DFT results

r2SCAN gives trigonal In₂CF₂ (#164) (remark: without LO-TO splitting) a highest zone-center phonon of 472 cm⁻¹. r2SCAN gives wurtzite ZnO ((10-10)-plane biaxial strain: +2.4%, cell clamped out of plane) (remark: without LO-TO splitting) a highest zone-center phonon of 511 cm⁻¹. Experiment gives ZnO (P63mc) a highest zone-centre phonon of 552 cm⁻¹ (the silent B1 mode, at 10 K, by inelastic neutron scattering, on a single crystal). PET-OMat-S (machine-learned potential) predicts that Cu2HfS3 (P21/m) has a shear modulus (Hill average) of 29.03 GPa, a Young's modulus (Hill average) of 75.14 GPa, a Poisson's ratio (Hill average) of 0.294, a longitudinal speed of sound in a polycrystal of 4.141 km/s, a transverse speed of sound in a polycrystal of 2.235 km/s and an elastic Debye temperature of 277.7 K. r2SCAN gives monoclinic Ba₂Cu₃AgO₄ (#12) (uniaxially strained by -1% along [010]) (remark: without LO-TO splitting) a highest zone-center phonon of 619 cm⁻¹. HSE06 gives cubic VInF₃ (#221) a volume of 15 Å³ per atom. MS-PBEl gives Sc2SnN (R-3m) a density of states within about 0.2 eV of the Fermi level of 0.290 states/eV per atom and a mean Fermi velocity of 5.880 10⁵ m/s. HSE06 predicts that rhombohedral SrCdO₂ (#166) (remark: doubtful) has a hole mass (harmonic mean over directions) of 0.961 m_e. vdW-DF2 predicts that tetragonal LiCuInAlTe₄ (#82) has a formation energy of -0.6 eV per atom. PBEsol predicts that NiAs-type MgSe (-1.5% (0001) biaxial strain) (remark: without LO-TO splitting) has a highest zone-center phonon of 373 cm⁻¹. HISS predicts that cubic OsGe (#198) has a lowest optical phonon at the zone centre (negative if imaginary) of 115.7 cm⁻¹. BEEF-vdW gives Ga4PAsSb2 (I-4) (on the lattice of In4PAsSb2) a theoretical band gap of 0.0 eV. PBEsol predicts that orthorhombic Y₂ZrTaAs₂ (#71) has a density of states within about 0.4 eV of the Fermi level of 0.737 states/eV per atom, a highest zone-centre vibration of the computed cell of 243.9 cm⁻¹ and an energy of mixing from YZrAs and YTaAs in the I4/mmm structure of 16.29 meV/atom. r2SCAN gives W3Se2Te4 (P3m1) (remark: doubtful: it includes the strain energy of another functional's geometry) a formation energy of -0.2 eV per atom. PBEsol gives tetragonal WCo₃Al₂ (#123) (+1.5% (001) biaxial strain) a density of states within about 0.2 eV of the Fermi level of 0.502 states/eV per atom, an energy relative to the unstrained cell of 6.572 meV/atom and a mean in-plane stress, positive in tension of 5.763 GPa. PET-OMat-S (machine-learned potential) gives tetragonal Li₂CdSnTe₄ (#121) a lowest optical phonon at the zone centre (negative if imaginary) of 35.65 cm⁻¹. v2-sregTM gives rhombohedral Zr₂C (#166) a density of states within about 0.2 eV of the Fermi level of 0.559 states/eV per atom and a mean Fermi velocity of 3.797 10⁵ m/s. sX-LDA predicts that trigonal HfZrPtSe₆ (#156) (+0.5% (0001) biaxial strain) has a volume of 23 Å³ per atom. WC predicts that monoclinic Ag₂AcScSe₄ (#10) (remark: doubtful) has a hole mass (harmonic mean over directions) of 0.302 m_e. r²SCAN+rVV10 predicts that cubic RbTcF₆ (#225) (+3% (110) biaxial strain) has a volume of 26 Å³ per atom. GAM predicts that rhombohedral Hg₄ZnSe₂Te₃ (#160) (-3% (11-20) biaxial strain) has an energy relative to the unstrained cell of 10.93 meV/atom and a mean in-plane stress, positive in tension of -1.654 GPa. PET-OMat-S (machine-learned potential) gives tetragonal SrCa₂Cd (#99) a lowest optical phonon at the zone centre (negative if imaginary) of 70.25 cm⁻¹. PET-MAD-S 1.6 (machine-learned potential) predicts that ZnPtSb (F-43m) has a formation energy of -0.4 eV per atom. PET-OMat-S (machine-learned potential) predicts that Ga3AlN2As2 (R3m) (remark: without LO-TO splitting) has a highest zone-center phonon of 645 cm⁻¹. r2SCAN gives tetragonal SrAg₂GeSi (#107) a resistivity times mean free path, ρλ (along c) of 12.67 10⁻¹⁶ Ω m².